Formula & Space group & System & Functional & Remark & Result & experimental value \\
\hline
trigonal C$_{2}$CrN$_{2}$Nb$_{3}$ & P3m1, No. 156 & FM state & PBEsol & - & lattice parameter a 2.984 Å; unit-cell edge length c 10.53 Å; density 7.826 g/cm³; mean nearest-neighbour distance 2.133 Å & - \\
trigonal AlSi$_{2}$Y & P$\bar{3}$m1, No. 164 & - & PET-OMat-S (machine-learned potential) & - & single-crystal elastic constant C44 50.84 GPa; Hill-averaged Poisson ratio 0.291; polycrystalline longitudinal sound velocity 6.013 km s⁻¹; aggregate shear-wave velocity V$_{S}$ 3.263 km s⁻¹; θ$_{D}$^el 401.3 K & - \\
Nb4Pb4BiSb3 & I4mm & - & PBEsol & - & ΔH$_{f}$ 0.18 eV/atom & - \\
orthorhombic FeV$_{5}$ & Cmmm, No. 65 & - & OFR2 & - & density of states within about 0.2 eV of the Fermi energy 1.029 states/eV per atom & - \\
orthorhombic Mg$_{4}$S$_{7}$Sn$_{3}$ & Imm2, No. 44 & - & GAM & doubtful: it includes the strain energy of another functional's geometry & ΔH$_{f}$ -0.59 eV/atom & - \\
tetragonal CoPd$_{4}$ & I4/m, No. 87 & FM state & PBEsol & - & volume per atom 13.9 A^3/atom & - \\
triclinic Br$_{6}$PdTe$_{2}$ & P$\bar{1}$, No. 2 & external pressure of 6 GPa & LDA & doubtful: the gap is so narrow that the bands may be inverted & hole conductivity effective mass (directional harmonic mean) 0.550 m0 & - \\
hexagonal molybdenum monophosphide & - & -2% biaxial strain parallel to (11$\bar{2}$0) & PET-MAD-S 1.6 (machine-learned potential) & - & volume per atom 14.0 A^3/atom & unstrained MoP (P-6m2): volume = 14.35 Å³/atom (diffraction) \\
orthorhombic Hf$_{4}$Mn & Ibam, No. 72 & - & AM05 & doubtful: the smearing may have much effect on the result & magnetic moment 0.04 μB per atom & - \\
La5P4Sb & R-3m & - & r2SCAN & - & density of states within about 0.2 eV of the Fermi energy 0.133 states/eV per atom & - \\
tetragonal RuTa & P4/mmm, No. 123 & external pressure of 8 GPa & MS-B86bl & - & volume per atom 15.2 A^3/atom & RuTa (P4/mmm) at ambient pressure: volume = 15.37 Å³/atom (diffraction) \\
triclinic C$_{4}$H$_{15}$B$_{11}$Br$_{6}$Si & P$\bar{1}$, No. 2 & - & r2SCAN+rVV10 & - & ΔH$_{f}$ -0.37 eV/atom & - \\
orthorhombic Ba$_{4}$I$_{2}$STe & Imma, No. 74 & - & r2SCAN & - & ΔH$_{f}$ -1.98 eV/atom & - \\
monoclinic C$_{26}$H$_{20}$N$_{2}$O$_{4}$Te$_{4}$ & C2/c, No. 15 & - & rVV10 & - & density 2.304 g/cm³; mean nearest-neighbour distance 1.249 Å; lattice parameter a 7.500 Å; b-axis length 8.745 Å; unit-cell edge length c 41.12 Å; lattice angle β of the conventional cell 91.92 degrees & - \\
tetragonal AlH$_{5}$Li$_{2}$ & P4/mmm, No. 123 & - & SevenNet-l3i5 (machine-learned potential) & - & volume per atom 9.7 A^3/atom & - \\
orthorhombic Co$_{3}$Ni$_{2}$PtW$_{2}$ & Pmm2, No. 25 & ε = +1.5% along [001], all other strain components zero & HSE06 & - & calculated energy band gap 0.00 eV & - \\